DFT results

WC predicts that a (001) film of TiAu2 (about 13 Å thick, with Hg for the outermost Au) (remark: doubtful) has a magnetic moment of 0.2 μB/atom.
PBEsol predicts that BiMn2SbSe4I2 [Cm, #8] has a magnetic moment of 1.0 μB/atom.
r²SCAN+rVV10 predicts that the (111) surface plane of L12 GaFe3 (t_film = 4.2 Å) has a magnetic moment of 2.0 μB/atom.
RPBE predicts that the (10-10) surface of D019 MoCo3 [P63/mmc] (8.8 Å film) has a magnetic moment of 0.4 μB/atom.
LDA predicts that a two-dimensional (2D) nanosheet of VHfS4 [P2/m, #10] (number of layers: 1) has a magnetic moment of 0.1 μB/atom.
WC gives Ni3Fe [Fm-3m, #225] a magnetic moment of 1.1 μB/atom. When Ni3Fe (Pm-3m) is measured, the saturation moment per atom is 1.183 μB (magnetic induction).
PBEsol predicts that the (110) surface plane of NiPtFe2 [Pmmm, #47] (t_film = 4.2 Å) has a magnetic moment of 1.8 μB/atom.
PBEsol predicts that the (110) surface plane of CuNiCo [I4mm, #107] (t_film = 5.2 Å) has a magnetic moment of 0.8 μB/atom.
PBEsol gives L10 NiFe [P4/mmm] a magnetic moment of 1.6 μB/atom. As measured, NiFe (alloy, Fm-3m) has a saturation moment per atom of 1.64 μB (magnetic induction).
PBEsol gives the (11-20) surface of TiAlO3 [R3c] (9.9 Å film) a magnetic moment of 0.2 μB/atom.
HSEsol predicts that NbHf2TiO8 [C2/m, #12] has a magnetic moment of 0.1 μB/atom.
LDA predicts that tetragonal FeTe [P4/nmm, #129] has a magnetic moment of 1.2 μB/atom.
PBEsol gives Fe2LaBaO6 [Fm-3m, #225] a magnetic moment of 0.6 μB/atom.
rev-vdW-DF2 gives a two-dimensional (2D) nanosheet of Ni3Cl5Br [Cm, #8] (2-layer) a magnetic moment of 0.7 μB/atom.
PBE predicts that the (100) surface plane of Co2CaAs2 [I4/mmm, #139] (t_film = 4.0 Å) has a magnetic moment of 0.0 μB/atom.
LDA predicts that a (110) film of IrCoAl2 (about 8 Å thick, with Ag for the outermost Al) has a magnetic moment of 0.2 μB/atom.
r²SCAN gives the (001) surface plane of bcc Fe (t_film = 7.1 Å) a magnetic moment of 2.9 μB/atom.
PBEsol predicts that a (001)-oriented film of MgO (approx. thickness 10 Å, Ni instead of the outermost Mg) has a magnetic moment of 0.3 μB/atom.
PBEsol predicts that the (100) surface of MnFe5 [P2/m] (4.8 Å film) has a magnetic moment of 1.9 μB/atom.
AM05 gives V2CdMnO7 [C2, #5] (remark: not the ground state) a magnetic moment of 0.5 μB/atom.
WC predicts that Fe3Co3LiSi4 [R3m, #160] has a magnetic moment of 0.5 μB/atom.
PBEsol gives Nb2VTiO8 [C222, #21] a magnetic moment of 0.2 μB/atom.
PBEsol gives GaVO3 [R32, #155] a magnetic moment of 0.4 μB/atom.
PBEsol gives a (0001)-oriented film of Co2Fe (approx. thickness: 12 Å, orientation: {111} (parent cubic basis), substitution: Pt for outermost Co) a magnetic moment of 1.5 μB/atom.
PBEsol predicts that SnFeMn2 [Ama2, #40] has a magnetic moment of 1.3 μB/atom. When SnFeMn2 (alloy, P63/mmc) is measured, the saturation moment per atom is 1.045 μB (5 K, neutron powder diffraction).
PBE predicts that a (100)-oriented film of FeCo (approximately 8 Å thick) has a magnetic moment of 2.3 μB/atom.
AM05 predicts that Zn3Mn [P63/mmc, #194] has a magnetic moment of 0.8 μB/atom.
PBE predicts that LaMnAs [P4/nmm] has a magnetic moment of 0.4 μB/atom.
PBEsol gives the (100) surface plane of CoRuSi2 [P21, #4] (t_film = 4.6 Å) a magnetic moment of 0.0 μB/atom.
RPBE gives the (010) surface plane of NiFeB2 [Amm2, #38] (t_film = 8.6 Å) a magnetic moment of 0.3 μB/atom.
PBEsol gives MnMgGe [P4/nmm, #129] a magnetic moment of 0.6 μB/atom.
PBE predicts that the (110) surface plane of Pd3Fe [Pmmm, #47] (t_film = 6.7 Å) has a magnetic moment of 1.1 μB/atom.